Calculated properties

Calculations on Bi substituting for Ag in Ag2CO3 in P21/m (1 in 12) with DFT (PBEsol) yield a lattice constant a of 3.309 Å, a lattice constant b of 9.612 Å, a lattice constant c of 5.301 Å, a mean distance from the doped site to its 3 nearest neighbours of 2.414 Å and a change in volume per atom of 9.931 %. With r2SCAN meta-GGA, we obtain for a Ga dopant on a Si site (GaSi) in La3 N3 Pd2 Si2 in I4/mmm (1 in 10) a lattice constant a of 3.904 Å, a lattice constant c of 22.60 Å, a mean distance from the doped site to its nearest neighbour of 1.901 Å and a change in volume per atom of 0.346 %. With r2SCAN meta-GGA, we obtain for a Zn dopant on a Ni site (ZnNi) (site 3 of 4) in Al7 Cu3 Ni4 in Amm2 (12.5% Zn) a lattice constant a of 2.958 Å, a lattice constant b of 4.093 Å, a lattice constant c of 28.66 Å, a mean distance from the doped site to its 8 nearest neighbours of 2.570 Å and a change in volume per atom of 1.688 %. Calculations on Nb3MoCo8 in P3m1 with r2SCAN meta-GGA yield a lattice constant a of 4.771 Å and a lattice constant c of 7.827 Å. Calculations on a Zr dopant on an Y site (ZrY) in Al2 Ni6 Y3 in Im-3m (1 in 12) with r2SCAN meta-GGA yield a lattice constant a of 8.853 Å, a mean distance from the doped site to its 12 nearest neighbours of 2.902 Å and a change in volume per atom of -0.956 %. Experimentally, Ni2P2O7 (P21/c) has a = 4.475, c = 5.212 Å (diffraction, on the paper's own axes). Experimentally, Ni2P2O7 (β, C2/m) has a density of 4.1698 g/cm³ (single crystal, 853 K, X-ray density, high-temperature Weissenberg X-ray). With HSE06 hybrid DFT, we obtain for sigma-Ni2P2O7 in P21/c (remark: not the ground state) a lattice constant a of 4.477 Å, a lattice constant b of 9.915 Å, a lattice constant c of 5.221 Å, a density of 4.210 g/cm³, a mean distance to the nearest neighbour of 1.616 Å and a β of the conventional cell of 97.45 °. Calculations on Ag substituting for Pb (5-fold site) in Pb3CdS4 in Imm2 (1 in 9) with r²SCAN+rVV10 yield a lattice constant a of 3.904 Å, a lattice constant b of 8.220 Å, a lattice constant c of 12.06 Å, a mean distance from the doped site to its 5 nearest neighbours of 2.670 Å and a change in volume per atom of -2.566 %. Calculations on Pb substituting for Bi in LaSc2BiO6 in Pmm2 (1 in 4) with r2SCAN meta-GGA yield a lattice constant a of 3.826 Å, a lattice constant b of 7.822 Å, a lattice constant c of 5.009 Å, a mean distance from the doped site to its 4 nearest neighbours of 2.312 Å and a change in volume per atom of 0.277 %. With r2SCAN meta-GGA, we obtain for a Sn dopant on an In site (SnIn) (site 2 of 2) in Cr1 In2 O6 Sc1 in R3 (1 in 8) a lattice constant a of 5.348 Å, a lattice constant c of 14.13 Å, a mean distance from the doped site to its 6 nearest neighbours of 2.243 Å and a change in volume per atom of 0.386 %. In experiments on Fe2 O3 Pr2 Se2 (I4/mmm), a = 4.047 Å (powder X-ray diffraction). With DFT (PBEsol), we obtain for Fe2 O3 Pr2 Se2 in I4/mmm a lattice constant a of 3.938 Å, a density of 7.170 g/cm³, a mean distance to the nearest neighbour of 2.267 Å and a shortest distance between two atoms of 1.969 Å. With r2SCAN meta-GGA, we obtain for an As dopant on a Ge site (AsGe) in Ge1 Ni1 Zr4 in I422 (1 in 4) a lattice constant a of 6.513 Å, a lattice constant c of 5.439 Å, a mean distance from the doped site to its 10 nearest neighbours of 2.790 Å and a change in volume per atom of -0.190 %. With r2SCAN meta-GGA, we obtain for Al5 Ru6 Ti1 in Cmmm a lattice constant a of 4.243 Å, a lattice constant b of 12.69 Å, a lattice constant c of 5.998 Å, a density of 8.113 g/cm³, a mean distance to the nearest neighbour of 2.582 Å and a shortest distance between two atoms of 2.571 Å. Calculations on Al11 Hf6 Hg1 Nb12 in Amm2 with r2SCAN meta-GGA yield a lattice constant a of 10.40 Å, a lattice constant b of 10.20 Å and a lattice constant c of 10.20 Å. Calculations on Br substituting for Se (site 2 of 2) in NbSe2 in P63/mmc (1 in 32) with r²SCAN+D3(BJ) yield a lattice constant a of 3.468 Å, a lattice constant c of 25.16 Å, a mean distance from the doped site to its 3 nearest neighbours of 2.715 Å and a change in volume per atom of 0.510 %. With r2SCAN meta-GGA, we obtain for V substituting for Cu in Cu in Fm-3m (12.5% V) a lattice constant a of 3.636 Å, a mean distance from the doped site to its 12 nearest neighbours of 2.571 Å and a change in volume per atom of 5.160 %. Calculations on a Sn dopant on a Bi site (SnBi) (site 4 of 4) in Bi4 S1 Te5 in P1 (1 in 12) with rVV10 yield a lattice constant a of 4.418 Å, a lattice constant b of 7.634 Å, a lattice constant c of 10.53 Å, a mean distance from the doped site to its 6 nearest neighbours of 3.167 Å and a change in volume per atom of -1.093 %.